Simulation summary

We ran GGA-PBE on WAl2 (space group I41/amd) (at 4 GPa) and found that its lattice constant a is 3.929 Å, its lattice constant c is 23.19 Å, its density is 8.825 g/cm³, its mean distance to the nearest neighbour is 2.661 Å and its mean distance from the W site to its 12 nearest neighbours is 2.771 Å.

When trigonal In2NP (space group #156) is calculated with GGA-PBE, the density of states within about 0.2 eV of the Fermi level is 0.122 states/eV per atom.

When cubic AlB3As4 (space group #215) ((001)-plane biaxial strain: -4.5%, cell clamped out of plane) is calculated with MACE-MPA-0 (machine-learned potential), the energy relative to the unstrained cell is 54.16 meV/atom and the mean in-plane stress, positive in tension is -14.07 GPa.

When InGaAl2N4 (space group P-42m) (+1.6% uniaxial strain along [001], other dimensions held) is calculated with PET-OMat-S (machine-learned potential), the energy relative to the unstrained cell is 2.341 meV/atom and the uniaxial stress, positive in tension is 3.829 GPa.

We ran PBE+D3 on B2 lithium auride (remark: doubtful) and found that its mean Fermi velocity is 8.482 10⁵ m/s.

When orthorhombic ZrTaGe2 (space group #47) (at the lattice parameters of ZrTaSi2) is calculated with PET-OMAD-S (machine-learned potential), the bulk modulus is 188 GPa.

We ran GLLB-SC on CdZnMo2O8 (space group P2) (+1.6% biaxial strain in the (100) plane) and found that its calculated smallest direct gap is 3.973 eV.

In the lab, ZrGeO4 (I41/a) shows a volume of 10.41 Å³/atom (diffraction). We ran rigid-ion Morse (force field) on ZrGeO4 (space group I-4m2) (remark: doubtful: it relaxed to a cell whose proportions differ from the given one's by over 8%) and found that its volume is 12 Å³/atom.

We ran LAK on trigonal TiSnS3Te (space group #156) (remark: doubtful: it includes the strain energy of another functional's geometry) and found that its formation energy is -0.8 eV/atom.

We ran optB88-vdW on orthorhombic ordered Ge0.5Si0.5O2 (space group #65) (uniaxially strained by +3% along [010], zero transverse strain) (remark: without LO-TO splitting) and found that its highest zone-center phonon frequency is 817 cm-1.

When Mo (space group P63/mmc) is calculated with GGA-PBEsol (remark: doubtful: it includes the strain energy of another functional's geometry), the energy relative to the bcc structure is 472.0 meV/atom.

We ran GGA-PBE on Sc4InAl2N7 (space group R3m) (+1.5% uniaxial strain along [1-100], other dimensions held) and found that its energy relative to the unstrained cell is 2.786 meV/atom and its uniaxial stress, positive in tension is 5.669 GPa.

We ran PET-MAD-S 1.6 (machine-learned potential) on cassiterite (tin dioxide) (+0.8% (001) biaxial strain) and found that its energy relative to the unstrained cell is 1.503 meV/atom and its mean in-plane stress, positive in tension is 2.457 GPa.

We ran LDA on sinoite (disilicon dinitride oxide) (-1% (001) biaxial strain) and found that its energy relative to the unstrained cell is 2.406 meV/atom and its mean in-plane stress, positive in tension is -3.124 GPa.

As measured, SrHfO3 (Pnma) has a band gap of 6.1 eV (film, spectroscopic ellipsometry). We ran HSEsol on SrHfO3 (space group Pm-3m) (on the lattice of SrTiO3) and found that its calculated smallest direct gap is 5.555 eV.

When monoclinic CrFeB8 (space group #12) is calculated with PET-OMat-S (machine-learned potential), the shear modulus (Hill average) is 213.5 GPa, the Young's modulus (Hill average) is 505.8 GPa, the Poisson's ratio (Hill average) is 0.185, the longitudinal speed of sound in a polycrystal is 11.22 km/s, the transverse speed of sound in a polycrystal is 6.975 km/s and the elastic Debye temperature is 1177 K.

We ran PBE+D2 on rhombohedral MoSTe (space group #160) (under 1 GPa pressure) and found that its mean electron effective mass is 0.60 m_e.

When tetragonal SnCdO2 (space group #99) is calculated with SevenNet-l3i5+D3(BJ) (machine-learned potential), the volume is 16 Å³/atom.

When Zr3Si3N8 (space group C2) is calculated with r²SCAN, the volume is 12 Å³/atom.

When Nb2SSe2Te (space group P3m1) is calculated with r²SCAN, the density of states within about 0.2 eV of the Fermi level is 0.966 states/eV per atom.

When orthorhombic Ga2BAs3 (space group #44) ((010)-plane biaxial strain: -3%, cell clamped out of plane) is calculated with MACE-MPA-0 (machine-learned potential) (remark: without LO-TO splitting), the highest zone-center phonon frequency is 419 cm-1.

As measured, GaSb (F-43m) has a density of 5.6137 g/cm³ (single crystal, 298 K) and a = 6.096 Å (cubic, 300 K). When GaSb (gallium antimonide) is calculated with GGA-PBEsol, the density is 5.571 g/cm³, the mean distance to the nearest neighbour is 2.647 Å, the lattice constant a is 6.112 Å and the mean distance from the Ga site to its 4 nearest neighbours is 2.647 Å.

We ran GGA-PBEsol on tetragonal CoIr3Ni2Si3 (space group #119) and found that its density is 11.21 g/cm³, its mean distance to the nearest neighbour is 2.360 Å, its lattice constant a is 3.874 Å, its lattice constant c is 16.52 Å and its mean distance from the Ir site to its 4 nearest neighbours is 2.377 Å.

Experimentally, unstrained Ti (P63/mmc) has a volume of 17.64 Å³/atom (diffraction). We ran LDA on hcp titanium (+1.6% (0001) biaxial strain) and found that its volume is 17 Å³/atom.

When tetragonal LaFeAl2O6 (space group #123) is calculated with optB88-vdW, the largest spin moment on one atom is 3.886 μB.

We ran LDA on monoclinic IrCoGe2 (space group #4) (remark: doubtful: it includes the strain energy of another functional's geometry) and found that its formation energy is -0.2 eV/atom.

We ran MACE-MPA-0 (machine-learned potential) on WMo4C5 (space group Amm2) (+1.6% biaxial strain in the (001) plane) and found that its volume is 10 Å³/atom.

When defect chalcopyrite zinc indium selenide is calculated with GGA-PBE (remark: without LO-TO splitting), the highest zone-center phonon frequency is 201 cm-1.

When CrSn2 (space group P6422) is calculated with MACE-MPA-0 (machine-learned potential) (remark: not the ground state), the formation energy is 0.3 eV/atom.

We ran rev-vdW-DF2 on trigonal Ge2Sc2Te5 (space group #164) (P-3m1-ordered, unlike-pair fraction 0%) and found that its calculated band gap is 0.0 eV.

Experimentally, Mg0.4Zn0.6O (alloy, wurtzite, P63mc) has an optical gap of 4.35 eV (film, 298 K, approximate, excitonic absorption edge, barrier layers, optical transmittance). We ran mBJ on rhombohedral ordered Mg0.4Zn0.6O (space group #160) and found that its calculated band gap is 3.1 eV.

We ran r²SCAN on CuAu-type In0.5Ga0.5As (uniaxial [110] strain of +3%) (remark: without LO-TO splitting) and found that its highest zone-center phonon frequency is 239 cm-1.